First-principles data

CoZrSi (P4/nmm) / PBEsol+DMFT / calculated energy band gap 0.00 eV
SnIn₂Pd₂ (P3̄m1) / GAM / calculated energy band gap 0.00 eV
chalcopyrite magnesium silicon nitride / r²SCAN0 / calculated energy band gap 5.84 eV [experiment: MgSiN2 (wurtzite-type superstructure, orthorhombic, Pna21): band gap = 5.6 eV (powder, X-ray absorption and emission spectroscopy)]
cadmium(II) sulfide (Cmc2₁) / GGA-PBEsol / calculated energy band gap 1.08 eV [experiment: CdS (P63mc): band gap = 2.45 eV (298 K)]
MoRu2 (P63/mmc) / HSE06 / calculated energy band gap 0.00 eV
Ba2N (P4/nmm), on the lattice of Ba2O / optPBE-vdW / calculated energy band gap 0.00 eV [experiment: unstrained Ba2N (R-3m): band gap = 0 eV (metallic, no gap)]
SbGaO3 (Pcca) / r²SCAN+D3(BJ)-ATM / calculated energy band gap 1.98 eV
KRbS (F4̄3m) / DD-RSH-CAM / calculated energy band gap 4.44 eV
Sr₄Ba₃O₇ (Immm) / WC / calculated energy band gap 2.36 eV
Ta₂AlLaO₈ (Cmmm) / PBEsol0 / calculated energy band gap 4.99 eV
Cs2SnCl4IBr (I4mm) / HSE06 / calculated energy band gap 2.82 eV
AlPt₂V (Fm3̄m) / HSE06 / calculated energy band gap 0.00 eV
SiGe (Pmma), at 3 GPa / WC / calculated energy band gap 0.22 eV [experiment: Si0.5Ge0.5 (alloy, amorphous): optical gap = 1.43 eV (film, hydrogenated a-Si,Ge:H, about 50 at.% Ge, magnetron sputtered, Tauc plot)]
Tl₂YLaS₄ (P2/m), +0.8% biaxial strain in the (001) plane / MS1 / calculated energy band gap 2.00 eV
SbNbO₄ (Cmc2₁) / HSE06 / calculated energy band gap 3.32 eV [experiment: SbNbO4 (Pna21): band gap = 3.1 eV (powder)]
Mn₃Nb₂Sc (P4/mmm), at 2 GPa / LDA / calculated energy band gap 0.00 eV